Calculated properties

CsRbHgGeSe4 (#82) was studied in PBEsol (remark: doubtful: the cell is unstable against strain in DFT), where its elastic constant C11 equals 37.30 GPa, its elastic constant C12 equals 29.07 GPa, its elastic constant C13 equals 14.86 GPa, its elastic constant C33 equals 22.20 GPa and its elastic constant C44 equals 7.49 GPa.
ordered AuGaSe1.5Te0.5 (#5) was studied in rev-vdW-DF2, where its volume equals 26 Å³/atom.
Ti2VNi (P4/mmm) was studied in OFR2, where its volume equals 14 Å³/atom.
ordered Hg0.25Mg0.75Se0.75Te0.25 (#156) (+2.4% (11-20) biaxial strain, out-of-plane dimension fixed) was studied in HSE06, where its theoretical smallest direct gap equals 1.101 eV, its energy relative to the unstrained cell equals 9.891 meV/atom and its mean in-plane stress, positive in tension equals 2.206 GPa.
PrYO2 (R-3m) was studied in TM, where its volume equals 20 Å³/atom.
BaAg2Si2 (#139) was studied in rev-vdW-DF2, where its formation energy equals -0.3 eV/atom.
α-SrSiO3 (C2/c) (+3.6% biaxial strain in the (001) plane, other dimensions held) was studied in PBEsol, where its static dielectric constant equals 10. Experiment gives unstrained SrSiO3 (C2/c) a static permittivity of 7 (approximate value).
Within PET-OMAD-S (machine-learned potential), YVB4 (#191) is found to have an elastic constant C44 of 197.4 GPa, a Poisson's ratio (Hill average) of 0.145, a longitudinal speed of sound in a polycrystal of 9.265 km/s, a transverse speed of sound in a polycrystal of 5.971 km/s and an elastic Debye temperature of 921.4 K.
Within evGW0@r2SCAN, ScSn2NbO6 (Amm2) is found to have a theoretical band gap of 4.0 eV.
Cs2Na2OIBr (#107) was studied in r2SCAN+D3(BJ)-ATM, where its static dielectric constant equals 8.
Within PBEsol, LuRh2PtB (#123) is found to have a volume of 14 Å³/atom.
Within r2SCAN, BeZn4SeTe4 (#44) (+0.5% (100) biaxial strain) is found to have an energy relative to the unstrained cell of 0.449 meV/atom and a mean in-plane stress, positive in tension of 0.546 GPa.
chalcopyrite CuGaSe2 (+0.75% (110) biaxial strain) was studied in r2SCAN+D3(BJ), where its volume equals 22 Å³/atom. In the lab, unstrained CuGaSe2 (I-42d) shows a volume of 21.76 Å³/atom (293 K, diffraction).
chalcopyrite ZnGeAs2 (I-42d) (-2% uniaxial strain along [100]) was studied in PBEsol+D3(BJ), where its volume equals 22 Å³/atom. Measurements on unstrained ZnGeAs2 (I-42d) find a volume of 22.40 Å³/atom (diffraction).
Within r2SCAN, BaCuAlSi2 (I-4m2) is found to have a density of states within about 0.2 eV of the Fermi level of 0.208 states/eV per atom, a Drude plasma energy (in the basal plane) of 3.577 eV, a Drude plasma energy (along c) of 2.686 eV, a resistivity times mean free path, ρλ (mean over directions) of 30.70 10⁻¹⁶ Ω m², a resistivity times mean free path, ρλ (in the basal plane) of 27.05 10⁻¹⁶ Ω m² and a resistivity times mean free path, ρλ (along c) of 42.05 10⁻¹⁶ Ω m².
Within PET-OMAD-S (machine-learned potential), Sr2Cu2Ag (#71) is found to have a bulk modulus of 43 GPa.
AgCu2PS4 (#31) was studied in mBEEF, where its theoretical band gap equals 1.7 eV.
In3Ga3Sb2P4 (#8) was studied in LDA, where its volume equals 25 Å³/atom.
Within PBEsol, fluorite CaF2 (Immm starting geometry) is found to have a shear modulus (Hill average) of 42.20 GPa, a Young's modulus (Hill average) of 108.9 GPa, an elastic constant C11 of 166.6 GPa, an elastic constant C12 of 46.89 GPa and an elastic constant C44 of 33.29 GPa. In experiments on CaF2 (Fm-3m), the shear modulus is 42 GPa (cubic, polycrystal, 293 K), the Young's modulus is 110 GPa, the C11 is 164 GPa (single crystal, 300 K), the C12 is 43.98 GPa (single crystal, 298 K) and the C44 is 33.8 GPa (298 K, ultrasonic pulse superposition).
Within PBEsol, Cs3NaMoWO8 (P3m1) (+0.5% biaxial strain in the (0001) plane) (remark: without LO-TO splitting) is found to have a highest zone-center phonon frequency of 924 cm-1.
SrPdIn (#12) was studied in AM05 (remark: doubtful: it includes the strain energy of another functional's geometry), where its formation energy equals -0.6 eV/atom.
Within HSE06, GeSi5C2 (Pmm2) is found to have a lowest optical phonon at the zone centre (negative if imaginary) of 103.2 cm⁻¹.
Within PET-OMat-S (machine-learned potential), TiSnS4 (#82) is found to have a bulk modulus of 10 GPa.
CaY2InS (P4/mmm) (on the lattice of CaLa2InS) was studied in r2SCAN, where its density of states within about 0.2 eV of the Fermi level equals 0.546 states/eV per atom.
Al5PSb4 (I-4) was studied in PET-OMAD-S (machine-learned potential), where its lowest optical phonon at the zone centre (negative if imaginary) equals 78.93 cm⁻¹, its mean lattice thermal conductivity at 300 K equals 23.03 W/(m K), its lattice thermal conductivity across the c axis at 300 K equals 23.58 W/(m K), its lattice thermal conductivity along the c axis at 300 K equals 21.94 W/(m K) and its mean lattice thermal conductivity at 300 K with a single isotope of each element equals 23.32 W/(m K).
ZrTiCl4F2 (I4/mmm) was studied in SOGGA (remark: doubtful: it includes the strain energy of another functional's geometry), where its formation energy equals -2.2 eV/atom.
Within r2SCAN, CaCuO2 (#123) (-0.8% (110) biaxial strain) is found to have a strain normal to the (110) plane of 0.325 %.
PbSnTe2 (#160) (uniaxial strain ε = +1.2% along [1-100]) was studied in r2SCAN, where its lowest optical phonon at the zone centre (negative if imaginary) equals 38.37 cm⁻¹.
ordered AlP0.5As0.5 (#156) (at a pressure of 0.5 GPa) was studied in PBEsol (remark: without LO-TO splitting), where its highest zone-center phonon frequency equals 416 cm-1.
MgSiO3 post-perovskite (Cmcm) was studied in vdW-DF-C09, where its volume equals 8 Å³/atom. In experiments on MgSiO3 (Pbca), the volume is 10.41 Å³/atom (diffraction).
AlPS4 (#82) was studied in r2SCAN (remark: without LO-TO splitting), where its highest zone-center phonon frequency equals 546 cm-1.
Within r2SCAN+D4, Al2Ga2PAsSb2 (Amm2) is found to have a mean electron effective mass of 0.15 m_e.